Computed values

We ran rev-vdW-DF2 on Mo2SeTe3 [Imm2] and found that its cell volume per atom is 24.2 A^3/atom.
When β-TiPt is calculated with PW91+SOC, the cell volume per atom is 16.1 A^3/atom. Experiment gives it a volume of 16.26 Å³/atom (diffraction).